DFT results

r2SCAN+rVV10 gives As2TeS2 [P-1] a formation energy of -0.09 eV per atom. r2SCANh predicts that indium(III) selenide [R3m, rhombohedral] has a calculated band gap of 1.49 eV. In the lab, it shows a band gap of 1.4 eV (alpha, layered rhombohedral (3R), photoluminescence).